{"formula": "CuMn2P2O8", "sg": "P-1", "xc": "r2SCAN+U and HSE06", "high-frequency dielectric constant": 3.05, "ε_ion": 4.01, "refr. index": 1.75, "linear birefringence": 0.128, "normal-incidence reflectivity from ε∞": 0.074, "electronic polarizability [Å³ per formula unit]": 14.9}
{"formula": "VMg6CaO8", "sg": "P4/mmm", "xc": "r2SCAN+U and HSE06", "high-frequency dielectric constant": 3.35, "ε_ion": 8.72, "refr. index": 1.83, "linear birefringence": 0.049, "normal-incidence reflectivity from ε∞": 0.086, "electronic polarizability [Å³ per formula unit]": 16.9}
{"formula": "Co4B6O13", "sg": "I-43m", "xc": "DFT-HSE06", "high-frequency dielectric constant": 3.18, "refr. index": 1.78, "linear birefringence": 0.000, "normal-incidence reflectivity from ε∞": 0.079, "electronic polarizability [Å³ per formula unit]": 21.1}
{"formula": "LiFeP2O7", "sg": "P21", "xc": "DFT-HSE06", "high-frequency dielectric constant": 2.89, "refr. index": 1.70, "linear birefringence": 0.062, "normal-incidence reflectivity from ε∞": 0.067, "electronic polarizability [Å³ per formula unit]": 11.9}
{"formula": "stillwellite-type BaBPO5", "xc": "DFT-r2SCAN", "high-frequency dielectric constant": 2.76, "ε_ion": 5.05, "refr. index": 1.66, "linear birefringence": 0.029, "normal-incidence reflectivity from ε∞": 0.062, "electronic polarizability [Å³ per formula unit]": 9.09}
{"formula": "GaCo5S8", "sg": "F-43m", "xc": "DFT-HSE06", "high-frequency dielectric constant": 12.9, "refr. index": 3.59, "linear birefringence": 0.000, "normal-incidence reflectivity from ε∞": 0.318, "electronic polarizability [Å³ per formula unit]": 41.2}
{"formula": "15R-SiC", "sg": "R3m", "xc": "DFT-HSE06", "high-frequency dielectric constant": 6.44, "refr. index": 2.54, "linear birefringence": 0.039, "normal-incidence reflectivity from ε∞": 0.189, "electronic polarizability [Å³ per formula unit]": 3.18, "measured": "electronic permittivity = 6.52 (15R, in the basal plane, 300 K), refractive index = 2.65 (15R, in the basal plane); SiC (15-layer polytype, R3m): size of the birefringence = 0.0474 (doped, at 584 nm, interference fringes in a prism)"}
{"formula": "Bi2B8O15", "sg": "P-1", "xc": "DFT-HSE06", "high-frequency dielectric constant": 2.85, "refr. index": 1.69, "linear birefringence": 0.151, "normal-incidence reflectivity from ε∞": 0.065, "electronic polarizability [Å³ per formula unit]": 27.3}
{"formula": "TlSbF4", "sg": "P2_1/c", "xc": "DFT-r2SCAN", "high-frequency dielectric constant": 3.05, "ε_ion": 14.9, "refr. index": 1.75, "linear birefringence": 0.074, "normal-incidence reflectivity from ε∞": 0.074, "electronic polarizability [Å³ per formula unit]": 10.3}
{"formula": "WYCa2O6", "sg": "P2_1/c", "xc": "r2SCAN+U and HSE06", "high-frequency dielectric constant": 4.24, "ε_ion": 21.5, "refr. index": 2.06, "linear birefringence": 0.029, "normal-incidence reflectivity from ε∞": 0.120, "electronic polarizability [Å³ per formula unit]": 16.1}
{"formula": "Rb3Mn2Cl7", "sg": "I4/mmm", "xc": "DFT-HSE06", "high-frequency dielectric constant": 2.79, "refr. index": 1.67, "linear birefringence": 0.022, "normal-incidence reflectivity from ε∞": 0.063, "electronic polarizability [Å³ per formula unit]": 29.4}
{"formula": "double perovskite RuTmSr2O6", "xc": "r2SCAN and HSE06", "high-frequency dielectric constant": 4.82, "ε_ion": 16.9, "refr. index": 2.19, "linear birefringence": 0.017, "normal-incidence reflectivity from ε∞": 0.140, "electronic polarizability [Å³ per formula unit]": 17.9}